First-principles data

Task: estimate the MACE-MPA-0 (machine-learned potential) result for NbMo2CrN4 (P2/m) (+3% biaxial strain in the (100) plane).
Answer: volume 10.2 Å³ per atom

Task: estimate the rVV10 result for GeBi2Ga2Te7 (P-3m1).
Answer: volume 31.7 Å³ per atom

In the lab, unstrained SrZrO3 (Pnma) shows a volume of 13.79 Å³/atom (diffraction).
Q: What does rigid-ion Morse (force field) give for orthorhombic SZO (Pnma) (uniaxial [010] strain of -0.75%)?
A: The volume is 14.0 Å³ per atom.

Q: What does PET-OMat-S (machine-learned potential) give for LaScAl2O6 (P4/mmm) (10 GPa)?
A: The volume is 9.9 Å³ per atom.

Task: estimate the MACE-MPA-0 (machine-learned potential) result for Ga2AlSb3 (I-4m2) (-3% biaxial strain in the (001) plane).
Answer: volume 29.0 Å³ per atom

Q: What does PET-MAD-S 1.6 (machine-learned potential) give for ordered LiBa0.5Sr0.5H3 (P4/mmm)?
A: The volume is 11.9 Å³ per atom.

Q: What does PET-OMat-S (machine-learned potential) give for Zr3Si3N8 (R3) ((0001) plane strained biaxially by -1.2%)?
A: The volume is 11.8 Å³ per atom.

Measurements on GaCl2 (Pnna) find a volume of 27.92 Å³/atom (diffraction).
Task: estimate the PET-OMat-S (machine-learned potential) result for GaCl2 (Pnna).
Answer: volume 31.7 Å³ per atom

Q: What does DFT-PBE give for ordered Hg0.5Zn0.5Se (P3m1) ((10-10) plane strained biaxially by -1.6%)?
A: The volume is 26.6 Å³ per atom.

Q: What does DFT-r2SCAN give for LiPTeO6 (Imma)?
A: The volume is 11.5 Å³ per atom.

Q: What does MACE-MPA-0 (machine-learned potential) give for CdZn5S6 (P3m1)?
A: The volume is 21.2 Å³ per atom.

Task: estimate the PBEsol+U result for Ba2SnTiO6 (P4/mmm) (3 GPa).
Answer: volume 13.3 Å³ per atom

Task: estimate the MACE-MPA-0+D3(BJ) (machine-learned potential) result for ordered W0.75Mo0.25Te2 (Pmm2).
Answer: volume 24.7 Å³ per atom

Task: estimate the rigid-ion Morse (force field) result for Mg5ZnO6 (Cmmm) (at 4 GPa).
Answer: volume 9.2 Å³ per atom

Q: What does DFT (LDA) give for Ga3AsSb2 (I-4m2)?
A: The volume is 25.9 Å³ per atom.

Q: What does PBE+D3(BJ) give for V2PAsS6 (Cm)?
A: The volume is 19.3 Å³ per atom.

In the lab, unstrained Te (P3121) shows a volume of 33.99 Å³/atom (diffraction).
Q: What does DFT (LDA) give for trigonal tellurium (uniaxial [11-20] strain of +1%)?
A: The volume is 31.1 Å³ per atom.

Q: What does DFT (LDA) give for SnZnO2 (P4/nmm)?
A: The volume is 15.8 Å³ per atom.

Task: estimate the DFT-r2SCAN result for TaAs (tantalum arsenide) (F-43m).
Answer: volume 24.0 Å³ per atom

Q: What does MACE-MPA-0 (machine-learned potential) give for Li2SbOF5 (P31) ((0001) plane strained biaxially by -0.8%)?
A: The volume is 11.7 Å³ per atom.

Task: estimate the SevenNet-0 (machine-learned potential) result for ordered CsPbBr0.5Cl2.5 (I4/mmm).
Answer: volume 38.7 Å³ per atom

Q: What does MACE-MPA-0 (machine-learned potential) give for Ge5Si7 (Cm) ((001) plane strained biaxially by +1%)?
A: The volume is 21.7 Å³ per atom.

Q: What does r²SCAN+D3(BJ) give for AlB5N6 (P-62m) (+3% uniaxial strain along [1-100])?
A: The volume is 9.6 Å³ per atom.

Task: estimate the DFT-r2SCAN result for Sn2Pb3Si3 (Pm).
Answer: volume 30.8 Å³ per atom

Q: What does Stillinger-Weber (force field) give for ordered Cd0.5Hg0.5Te (P3m1) (1 GPa)?
A: The volume is 33.1 Å³ per atom.

Experimentally, Al2O3 (R-3c) has a volume of 8.53 Å³/atom (diffraction).
Q: What does PBE+D4 give for Al2O3 (R3m)?
A: The volume is 9.1 Å³ per atom.

Task: estimate the DFT-PBEsol result for YSc2In3N6 (C2/m) ((010) plane strained biaxially by +1.5%).
Answer: volume 12.6 Å³ per atom

Task: estimate the PBE+U result for Na4FeGaO5 (Cmcm).
Answer: volume 13.2 Å³ per atom

Experiment gives NaS (R-3m) a volume of 26.23 Å³/atom (diffraction).
Task: estimate the PET-OMat-S (machine-learned potential) result for NaS (sodium disulfide) (Pm-3m).
Answer: volume 19.7 Å³ per atom

Task: estimate the PBE+D3(BJ) result for W3HfSe6Te2 (Pmm2).
Answer: volume 21.8 Å³ per atom

Task: estimate the SevenNet-0 (machine-learned potential) result for Sr3Hf2SnO9 (P4/mmm).
Answer: volume 14.1 Å³ per atom

Task: estimate the SevenNet-0 (machine-learned potential) result for MnPO4 (Cmcm) (-2% biaxial strain in the (001) plane).
Answer: volume 11.1 Å³ per atom